DFT results

* monoclinic As₅Bi₃Te₆ [Pm]: DFT (LDA) V/N 28.0 Å³ per atom
* Zn2CdO3 [Cmc21]: B1WC V/N 13.0 Å³ per atom
* triclinic Al₂As₂ORb₂ [P1̄]: DFT (PBEsol) V/N 23.7 Å³ per atom
* tetragonal Ga₂Mg [I4/mmm]: DFT (r2SCAN) V/N 18.4 Å³ per atom [experimental value: Ga2Mg (P63/mmc): volume = 19.01 Å³/atom (diffraction)]
* tetragonal ordered Mg₀.₅Cd₀.₅S₀.₅Te₀.₅ [P4/mmm]: PET-MAD-S 1.6 (machine-learned potential) V/N 23.6 Å³ per atom
* Ca2AuGa [Amm2]: PET-OMAD-S (machine-learned potential) V/N 25.1 Å³ per atom
* monoclinic Cr₂NbW₂ [Cm]: DFT (PBEsol) V/N 14.3 Å³ per atom
* half-Heusler RhSbTi [F4̄3m]: PET-MAD-S 1.6 (machine-learned potential) V/N 18.9 Å³ per atom
* orthorhombic PbPd₂ [Pnma]: DFT (PBEsol) V/N 17.5 Å³ per atom
* Al3GaC3 [Pm]: DFT (PBEsol) (remark: doubtful: it relaxed to a cell whose proportions differ from the given one's by over 8%) V/N 11.7 Å³ per atom
* tetragonal N₅Nb₆O [I4/mmm]: DFT (PBEsol) V/N 12.5 Å³ per atom
* LuScTl2Se4 [P2/m]: DFT (PBEsol) V/N 25.9 Å³ per atom